DFT results

vdW-DF-C09 run on orthorhombic Ru₂ZnAl₃ [Cmmm, #65] finished: formation energy per atom = -0.48 eV atom⁻¹
TASK run on Ca2Ti2SnSiO10 [C2] finished: calculated energy band gap = 3.69 eV
PBEsol+D3(BJ) run on trigonal BeS [P-3m1, #164], -1% isotropic strain within the (0001) plane finished: volume per atom = 14.4 A^3/atom
DFT-HSE06 run on tetragonal KLiTe [P4/nmm, #129] finished: calculated energy band gap = 3.27 eV
DFT-r2SCAN run on tetragonal YBaCuFeO₅ [P4mm, #99], +2% axial strain in the [001] direction (remark: not the ground state) finished: net magnetic moment μ = 0.54 μB per atom
DFT-r2SCAN run on CuAlBr4 [I-4] finished: lowest optical-branch frequency at the BZ center (negative for an imaginary mode) = 44.08 cm^-1, direction-averaged lattice contribution to the thermal conductivity at 300 K = 0.562 W/(m·K), basal-plane (⊥ c) lattice thermal conductivity at T = 300 K = 0.451 W/(m·K), lattice thermal conductivity in the c direction at 300 K = 0.784 W/(m·K), directionally averaged lattice thermal conductivity at 300 K without isotope scattering = 0.563 W/(m·K)
DFT-r2SCAN run on rhombohedral ordered Ti₀.₂Hf₀.₈ [R-3m, #166] (remark: doubtful) finished: formation energy per atom = 0.12 eV atom⁻¹
DFT-PBEsol run on Pb3Sn2SeTe4 [I4mm], +2.4% uniaxial strain along [100], other dimensions held (remark: without LO-TO splitting) finished: highest phonon wavenumber at q = 0 (without LO–TO splitting) = 122 cm^-1
DFT-r2SCAN run on rhombohedral Ga₄BP₄Sb [R3m, #160], under 6 GPa pressure (remark: without LO-TO splitting) finished: highest phonon wavenumber at q = 0 (without LO–TO splitting) = 587 cm^-1
DFT-r2SCAN run on CsRbHgTe [I-4m2] finished: static εr = 12.0
rev-vdW-DF2 run on monoclinic Zn₆Se₂Te₃S [C2, #5] finished: volume per atom = 21.8 A^3/atom
DFT-r2SCAN run on RuB2-type OsB₂, +2% isotropic strain within the (001) plane finished: unit cell dimension a = 2.932 angstrom, b = 4.777 angstrom, unit-cell edge length c = 4.044 angstrom, ρ = 12.42 g/cc, mean nearest-neighbour distance = 1.971 angstrom, shortest Os nearest-neighbour distance = 2.165 angstrom [expt.: OsB2 (orthorhombic, Pmmn): a = 4.685, b = 2.873, c = 4.077 Å (powder XRD, on the paper's own axes); unstrained OsB2 (Pmmn): density 12.828 g/cm³ (X-ray)]
DFT-PBEsol run on rhombohedral ordered In₀.₄Ga₀.₂Al₀.₄N [R3m, #160], -1% axial strain in the [1-100] direction (remark: doubtful) finished: direction-averaged optical dielectric constant = 6.463, polarization-averaged long-wavelength refractive index = 2.542
PBEsol+DMFT run on tetragonal FeAgO₄ [I-4, #82], lattice fixed to that of RuAgO₄ finished: calculated energy band gap = 0.00 eV
MACE-MPA-0 (machine-learned potential) run on orthorhombic TiNi₅ [Cmmm, #65] finished: volume per atom = 11.5 A^3/atom
SCAN run on tetragonal LiAgZnGeTe₄ [I-4, #82] (remark: doubtful: it includes the strain energy of another functional's geometry) finished: E_mix (ref. Li₂ZnGeTe₄ and Ag₂ZnGeTe₄, both I-42m) = -1.753 meV/atom